Computed values

Zn$_2$Pt$_4$Sc$_3$ (No. 12) / PET-OMat-S (machine-learned potential) / lowest Γ-point phonon frequency excluding acoustic modes (imaginary reported as negative): 48.89 cm-1
Al$_5$CuFeLa (No. 44), [001]–[010] shear strain: +6.75% / PBEsol+DMFT / largest long-lived d-shell local moment in the paramagnetic state: 0.524 Bohr magnetons / largest instantaneous d-electron local moment: 1.739 Bohr magnetons / quasiparticle mass enhancement factor m*/m$_b$: 1.363
anatase TiO$_2$, [001]–[100] shear strain: +3.38% / optB88-vdW / CBM effective mass: 0.60 m_0 [observed: unstrained TiO2 (anatase, I41/amd): electron mass = 1 m_e (smallest effective mass, slightly oxygen-deficient)]
NiSiS (No. 29) / HSE06 / formation energy from the elements: -0.48 eV per atom
Co2C (Pnnm) / PET-OMAD-S (machine-learned potential) / average volume per atom: 8.8 Å³ per atom [observed: volume = 9.38 Å³/atom (diffraction)]
fcc Kr (No. 225) / MGGAC / CBM effective mass: 0.50 m_0 [observed: electron mass = 0.5 m_e (solid, from Wannier series of methyl iodide impurity, impurity absorption spectra)]
AgLuS$_2$ (No. 109), pressure: 1.5 GPa / HSE06 / calculated band gap: 1.91 eV
YTeCl, sheet / r2SCAN (remark: doubtful) / electron affinity (EA): 4.20 eV
ordered CdS$_{0.75}$Te$_{0.25}$ (No. 6) / CAM-B3LYP / calculated band gap: 3.84 eV
2H-NiSrO$_3$, +1.5% uniaxial strain parallel to [1$\bar{1}$00] / r2SCAN+rVV10 / average volume per atom: 11.8 Å³ per atom
C6H18AlCl3N2 (Pnma, orthorhombic), +1% uniaxial strain parallel to [100] / B1WC / calculated band gap: 7.31 eV
Mg4SnTe5 (Imm2) / PET-OMat-S (machine-learned potential) / formation energy from the elements: -0.70 eV per atom
CoRbC$_4$O$_4$ (No. 82) / HSE06 / calculated band gap: 5.05 eV
Sn$_4$PtIr$_3$Mn$_4$ (No. 215), spin arrangement: tetrahedral / r2SCAN / largest single-site spin moment (m$_{max}$): 3.997 Bohr magnetons / energy difference ΔE with respect to the FM-initialised solution: -82.29 meV per Mn atom
Ag15P4S16Cl3 (I-43d) / PBEsol (remark: without LO-TO splitting) / top zone-centre optical mode: 539 cm-1
C22H32Te4 (P-1) / rVV10 (remark: doubtful: the gap is so narrow that the bands may be inverted) / CBM effective mass: 2.06 m_0
C$_6$Br$_6$ (No. 14), -0.75% equibiaxial strain in (100) / r2SCAN50 / calculated band gap: 6.23 eV
HfFeCu4 (F-43m) / r2SCAN / electronic density of states near the Fermi level (within about 0.2 eV): 1.321 states/eV per atom / spin polarization near the Fermi level: -62.21 % / largest single-site spin moment (m$_{max}$): 2.798 Bohr magnetons
LaYFe2CSi2 (Cm) / r2SCAN / lattice parameter a: 10.76 angstrom / unit cell dimension b: 3.972 angstrom / lattice parameter c: 6.943 angstrom / D$_{calc}$: 5.845 g cm⁻³ / avg. NN distance r$_{NN}$: 2.169 angstrom / cell angle beta (conventional cell): 128.7 degrees
Al$_3$CoMn$_2$ (No. 123), +1.5% equibiaxial strain in (001) / r2SCAN-L / electronic density of states near the Fermi level (within about 0.2 eV): 0.436 states/eV per atom / spin polarization near the Fermi level: -27.45 % / largest single-site spin moment (m$_{max}$): 2.412 Bohr magnetons
CdNiCu$_4$ (No. 123) / PBEsol / D$_{calc}$: 9.399 g cm⁻³ / avg. NN distance r$_{NN}$: 2.491 angstrom / lattice parameter a: 2.825 angstrom / lattice parameter c: 9.415 angstrom / mean bond length between the Cu site and its 12 nearest neighbours: 2.620 angstrom
Cu$_3$Mg$_3$Sb$_4$ (No. 215) / LDA (remark: doubtful: it includes the strain energy of another functional's geometry) / formation energy from the elements: 0.03 eV per atom
AgNiCo$_3$Nb (No. 8), Cm-ordered, unlike-pair fraction 42% / PBEsol (remark: doubtful) / net magnetization: 0.29 Bohr magnetons per atom
Al$_2$In$_4$P$_3$Sb$_2$As (No. 146), under biaxial strain of -2.25% in the (10$\bar{1}$0) plane, other dimensions fixed / PBEsol0 / calculated band gap: 1.19 eV